sigma-Ni₂P₂O₇, neutral nickel vacancy, periodic cell with 44 atoms / BEEF-vdW (remark: not the ground state) / calculated largest E_g near the Fermi energy 0.943 eV / calculated E_LUMO − E_HOMO 0.000 eV
Ca₃SiO in Imma / M06-SX / calculated largest E_g near the Fermi energy 0.642 eV / calculated E_LUMO − E_HOMO 0.642 eV; vs experimental value: band gap = 0.87 eV (powder, diffuse reflectance)
cubic double perovskite NbAlSr₂O₆, tantalum-on-niobium substitution, 1 out of 4 / hybrid DFT (HSE06) / calculated largest E_g near the Fermi energy 4.611 eV / calculated E_LUMO − E_HOMO 4.611 eV
Ge₄RuP₄ in P1, arsenic-on-phosphorus substitution (site 4 of 4), 1 out of 16 / CAM-B3LYP / calculated largest E_g near the Fermi energy 4.571 eV / calculated E_LUMO − E_HOMO 4.571 eV
ordered SnS₁.₂Se₀.₈ in Cm, indium-on-tin substitution (next to 6 S), 1 out of 10 / TASK / calculated largest E_g near the Fermi energy 1.550 eV / calculated E_LUMO − E_HOMO 0.000 eV; vs experimental value: undoped SnS1.2Se0.8 (alloy, P-3m1): optical gap = 1.71 eV (300 K, piezoreflectance)
Sr3Sc2Cu2O5Se2 in I4/mmm, Bi substituting for Se, 1 in 4 / optB88-vdW / calculated largest E_g near the Fermi energy 1.033 eV / calculated E_LUMO − E_HOMO 0.000 eV; vs experimental value: undoped Sr3Sc2Cu2O5Se2 (I4/mmm): band gap = 2.9 eV
ramsdellite TiO2 in Pnma, P substituting for O (site 1 of 2), 1 in 16 / hybrid DFT (HSE06) (remark: doubtful) / calculated largest E_g near the Fermi energy 0.928 eV; vs experimental value: undoped TiO2 (phase not stated): band gap = 3.0 eV (298 K)
Mg2Cd3Se2Te3 in Imm2 / HSEsol / calculated largest E_g near the Fermi energy 1.800 eV / calculated E_LUMO − E_HOMO 1.800 eV
ordered RbAsS₀.₅Se₁.₅ in P1, tin-on-arsenic substitution (site 1 of 2), 1 out of 8 / r2SCAN+rVV10 / calculated largest E_g near the Fermi energy 0.956 eV / calculated E_LUMO − E_HOMO 0.650 eV
La2CoPtO6 in P21/c / r2SCAN+rVV10 / calculated largest E_g near the Fermi energy 1.330 eV / calculated E_LUMO − E_HOMO 1.330 eV
ordered GeS₁.₅Se₀.₅ in Cm, arsenic-on-selenium substitution, 1 out of 6 / rVV10 / calculated largest E_g near the Fermi energy 0.635 eV / calculated E_LUMO − E_HOMO 0.635 eV
ordered CdSiP₁.₅As₀.₅ in C2, tin-on-silicon substitution, 8.33% Sn doping / r2SCAN+D3(BJ)-ATM (remark: doubtful: the cell isn't fully relaxed) / calculated largest E_g near the Fermi energy 1.523 eV / calculated E_LUMO − E_HOMO 1.523 eV
Zn₂HgS₃ in Cm, arsenic-on-sulfur substitution (next to 2 Hg and 2 Zn), 1 out of 15 / GAM / calculated largest E_g near the Fermi energy 0.624 eV / calculated E_LUMO − E_HOMO 0.142 eV
Cd4SSe3 in Pmn21, Sb substituting for Se (site 1 of 2), 1 in 12 / hybrid DFT (HSE06) (remark: doubtful) / calculated largest E_g near the Fermi energy 0.672 eV
cubic Hf₃N₄ in I4̄3d, manganese-on-hafnium substitution, 16.7% Mn doping / DSH / calculated largest E_g near the Fermi energy 0.576 eV / calculated E_LUMO − E_HOMO 0.576 eV / total spin moment m_s of the cell 3 μB / largest on-site spin moment 3.654 μB; vs experimental value: undoped Hf3N4 (cubic (c-Hf3N4), I-43d): band gap = 1.8 eV
SrAl4O7 in C2/c, Mn substituting for Al (site 1 of 2), 1 in 8 / DFT-PBEsol / calculated largest E_g near the Fermi energy 0.989 eV / calculated E_LUMO − E_HOMO 0.989 eV; vs experimental value: SrAl4O7 (C2/c): optical gap = 5.11 eV (powder, doped with 15% Dy3+, combustion synthesis, UV absorption)